Computed values

compound; symmetry; system; functional; average volume per atom [Å³ per atom]; measured
Cs2KCd3P3; P-62m; -; r2SCANh; 31.4; -
tetragonal NaBaFe2O6; P4/mmm; -; DFT (r2SCAN); 11.2; -
monoclinic LiVO3; P2_1/m; spin polarization neglected; DFT (r2SCAN); 9.7; -
CsCdBr3; P63/mmc; -; HSEsol; 34.2; CsCdBr3 (P63mc): volume = 34.87 Å³/atom (293 K, diffraction)
trigonal KAu3S2; P-3m1; -; hybrid DFT (HSE06); 29.6; -
trigonal Eu2(BO3)Br; P-3m1; -; DFT (PBE); 18.1; -
rhombohedral Hf4B2Te3; R3m; -; r2SCAN+rVV10; 20.7; -
cubic Cs2HgGeF6; Fm-3m; -; DFT (r2SCAN); 21.4; -